Compound, Symmetry, Case, Theory, Remark, Result, experimental value
rock-salt TiN, Fm-3m, +3.6% biaxial strain in the (001) plane, revPBE, -, calculated band-gap energy 0.00 eV, "unstrained TiN (rock-salt (B1), Fm-3m): band gap 0 eV (a metal, no gap)"
Mg6LuSc, P-6m2, -, DFT-PBE, -, average DOS within approximately ±0.2 eV of the Fermi level 0.867 states/eV per atom, -
Na₂BaMgP₂O₈, P-3, "-2.25% biaxial strain in the (0001) plane, other dimensions held", DFT-PBE, -, εs 9.5, -
Pb2Si6C7Ge, P3m1, -2.4% biaxial strain in the (0001) plane, DFT (LDA), -, average DOS within approximately ±0.4 eV of the Fermi level 0.137 states/eV per atom; E(ε) − E(0) 19.51 meV/atom; avg. in-plane stress (+ = tension) -9.485 GPa, -
LiHgB2C2, P-3m1, -, MACE-MPA-0 (machine-learned potential), doubtful: it relaxed to a cell whose proportions differ from the given one's by over 8%, bulk modulus B 96 GPa, -
HfZr₂Nb₂N₅, R3m, at 16 GPa, DFT-r2SCAN, -, calculated band-gap energy 0.00 eV, -
LiFeNbO₄, Imma, no spin, DFT-r2SCAN, -, calculated band-gap energy 0.27 eV, -
2H-InAs, -, -, rSCAN, without LO-TO splitting, maximum zone-center phonon frequency (no LO-TO splitting) 212 1/cm, "InAs (P63mc): highest zone-centre phonon 217.2 cm⁻¹ (nanostructure, 78 K, Raman scattering)"
PbTiCSn, Pmm2, -, PBE+D3(BJ), doubtful, Fermi-surface average of vF 3.897 10⁵ m/s, -
Fe4Ni, I4/mmm, -, DFT-PBE, -, unit-cell parameter a 2.456 angstrom; length of lattice vector c 19.14 angstrom; density 8.114 g cm⁻³; average nearest-neighbor distance ⟨dNN⟩ 2.456 angstrom, -
PdPt3, Pm-3m, -, RPBE, -, average DOS within approximately ±0.2 eV of the Fermi level 1.865 states/eV per atom; Fermi-surface average of vF 2.967 10⁵ m/s, -
Sn, Ia-3, -, GFN1-xTB (tight binding), -, volume per atom 30.0 Å³ per atom, "Sn (I41/amd): volume 27.06 Å³/atom (298 K, diffraction)"
BiRuO₃, R3c, -1.2% biaxial strain in the (0001) plane, DFT-PBE, -, unit-cell parameter a 5.725 angstrom; length of lattice vector c 13.01 angstrom; density 9.663 g cm⁻³; average nearest-neighbor distance ⟨dNN⟩ 2.120 angstrom; shortest Ru–neighbor distance in the first coordination shell 2.059 angstrom; distance from ruthenium to the furthest atom in its first coordination sphere 2.066 angstrom, -
Cd₃STe₂, Cm, "+2.4% biaxial strain in the (001) plane, other dimensions held", DFT-PBE, doubtful: the gap is so narrow that the bands may be inverted, electron effective mass m* 0.04 m_e, -
Si₅C₄Ge, Cm, +0.5% uniaxial strain along [100], DFT-PBE, -, average DOS within approximately ±0.2 eV of the Fermi level 0.098 states/eV per atom; E(ε) − E(0) 0.339 meV/atom; axial stress under uniaxial loading (tensile positive) 1.718 GPa, -
CsCNO, Pnma, -, mBJ, -, calculated Eg^dir 7.343 eV, -
2H-SiC, P63mc, started as wurtzite, HSE06@PBE, -, calculated band-gap energy 3.20 eV, band gap 3.2 eV (2H)
Hg2SSe, P-4m2, -, PET-MAD-S 1.6 (machine-learned potential), -, ΔHf -0.24 eV per atom, -
Ti2SiGe, P-6m2, -1% biaxial strain in the (11-20) plane, DFT-PBEsol, doubtful, average DOS within approximately ±0.2 eV of the Fermi level 0.456 states/eV per atom, -
TaNbN, Cm, +1.6% biaxial strain in the (001) plane, DFT-PBEsol, -, volume per atom 13.4 Å³ per atom, -
alpha-Co, P6₃/mmc, +3.6% biaxial strain in the (0001) plane, DFT (LDA), -, calculated band-gap energy 0.00 eV, "unstrained Co (P63/mmc): band gap 0 eV (a metal, no gap)"
normal spinel MgAl₂O₄, -, -0.5% biaxial strain in the (001) plane, PBEsol+D3, -, E(ε) − E(0) 0.308 meV/atom; avg. in-plane stress (+ = tension) -1.082 GPa, -
CdCl2-type NiCl₂, -, -1% biaxial strain in the (0001) plane, vdW-DF-C09, doubtful, electron effective mass m* 1.46 m_e, -
PbSi₃Ge₄, P3m1, -, DFT-PBEsol, -, average DOS within approximately ±0.2 eV of the Fermi level 0.143 states/eV per atom, -
K₅CuSe₃, P-62m, -, PET-OMat-S (machine-learned potential), without LO-TO splitting, maximum zone-center phonon frequency (no LO-TO splitting) 173 1/cm, -
Zn₂HfSiO₆, R3, -, SevenNet-l3i5 (machine-learned potential), -, lowest zone-center optical phonon frequency (negative if imaginary) 104.0 1/cm, -
NaMgP, P6₃mc, "+2.25% biaxial strain in the (0001) plane, other dimensions held", DFT (LDA), -, lowest zone-center optical phonon frequency (negative if imaginary) 63.82 1/cm, -
In₂PSb, P3m1, -, DFT (LDA), without LO-TO splitting, maximum zone-center phonon frequency (no LO-TO splitting) 302 1/cm, -
cubic RbPbI3, Pm-3m, -, HSE06@PBE, -, calculated Eg^dir 1.550 eV, -
BiTeBr, P6₃mc, -, rVV10, -, lowest zone-center optical phonon frequency (negative if imaginary) 20.16 1/cm, -
Na₃Li₂Cl₅, C2/m, -, DFT-r2SCAN, doubtful, hole conductivity effective mass (directional harmonic mean) 1.469 m_e, -
VPt₂Se₄Te₂, P-3m1, -2% biaxial strain in the (0001) plane, PBE+D3(BJ), -, unit-cell parameter a 3.734 angstrom; length of lattice vector c 16.05 angstrom; density 8.673 g cm⁻³; average nearest-neighbor distance ⟨dNN⟩ 2.566 angstrom; shortest Te–neighbor distance in the first coordination shell 2.618 angstrom; distance from tellurium to the furthest atom in its first coordination sphere 2.618 angstrom, -